1. osmium monoboride (P-6m2, no. 187): r²SCAN+rVV10 plasma frequency anisotropy ωp,mid/ωp,max along the principal axes 1
2. CsRh2Sb2 (I4/mmm, no. 139): r²SCAN+rVV10 cell volume per atom 27.3 A^3/atom
3. Ir3Te5Se (R3, no. 146): DFT-r2SCAN density ρ 9.83 g cm⁻³, formation energy ΔEcp relative to the most competing phases 60 meV/atom, E_coh per atom 4.22 eV per atom, total DOS at the Fermi energy 0.65 per eV per atom
4. NaMgF3 (P4/mbm): DFT-r2SCAN cell volume per atom 11.3 A^3/atom [experimental value: NaMgF3 (Pnma): volume 11.17 Å³/atom (125 K, diffraction)]
5. rubidium azide (C2/m, no. 12): DFT-r2SCAN high-frequency dielectric constant 2.45, frequency of the softest optical mode at the Brillouin-zone center 110 1/cm, frequency of the highest optical mode at the Γ point (LO–TO splitting included) 2213 1/cm
6. Na2Sb(AsF6)F6 (P312, no. 149): DFT-r2SCAN density ρ 3.51 g cm⁻³, formation energy ΔEcp relative to the most competing phases 3 meV/atom, E_coh per atom 3.79 eV per atom
7. LiGeBr3 (R3c, no. 161): r²SCAN+rVV10 shear modulus G 7.1 GPa, E-modulus 18.2 GPa
8. terbium niobate (C2/c, no. 15): DFT-r2SCAN formation energy -3.48 eV per atom
9. YSc3Ge4 (Pmm2, no. 25): DFT-r2SCAN formation energy -0.89 eV per atom
10. BaCd5Zn2 (Immm, no. 71): r²SCAN, from the optical spectrum plasma frequency of the Drude term 5.32 eV
11. ZnAu2O4 (C2/c, no. 15): DFT-r2SCAN density ρ 10.37 g cm⁻³, E_coh per atom 3.37 eV per atom
12. tungsten oxytribromide (C2/m, no. 12): DFT-r2SCAN density ρ 5.41 g cm⁻³, formation energy ΔEcp relative to the most competing phases -9 meV/atom, E_coh per atom 4.05 eV per atom [experimental value: WOBr3 (phase not stated): density 5.87 g/cm³]
13. BiTh3O2N2 (P-4m2, no. 115): DFT-r2SCAN cell volume per atom 20.1 A^3/atom
14. GeTeS (I212121, no. 24): r²SCAN, of the electrons alone, at long wavelengths optical birefringence 0.127, refraction index 2.780
15. β-silicon nitride, temperature: 300, bands: hse06, carriers: electrons, doping: 19: strained cells' levels (r²SCAN, without spin-orbit coupling) electron deformation potential 9.9 eV
16. BaLaPt2Sb2 (P-3m1, no. 164): DFT-r2SCAN r2SCAN square-wire resistivity ρ (w = 8 nm, T = 300 K) 36.4 μΩ·cm
17. Ba4Nb10O25 (I-4, no. 82): DFT-r2SCAN formation energy -2.95 eV per atom
18. K2PdH3 (Immm, no. 71): r²SCAN+rVV10 cell volume per atom 16.5 A^3/atom
19. TcRu2RhB6 (P3m1, no. 156): DFT (LDA) TDDFT absorption depth at 30.4 nm 19.7 nm, TDDFT absorption depth at 58.4 nm 5.3 nm, reflectance at a wavelength of 30.4 nm from time-dependent density functional theory 1.17 %, reflectance at a wavelength of 58.4 nm from time-dependent density functional theory 34.5 %
20. lithium zinc nitride (P4/nmm, no. 129): rev-vdW-DF2 net magnetic moment μ 0.00 μB/atom
21. EuAgCl4 (I41/a, no. 88): r²SCAN+rVV10 largest local moment 6.34 μ_B, spontaneous magnetization 0.47 T, magnitude of the spin polarization at the Fermi level 92 %, FM stabilisation energy against the most favourable competing order 6 meV per magnetic atom
22. Pa3Sb4 (I-43d, no. 220): DFT-PBEsol cell volume per atom 26.2 A^3/atom
23. Tl2Sr2O3 (R-3m): DFT-r2SCAN (remark: without LO-TO splitting) maximum zone-center phonon frequency (no LO-TO splitting) 435 1/cm
24. Zn2Si3P4 (I41/amd, no. 141): DFT-r2SCAN cell volume per atom 19.1 A^3/atom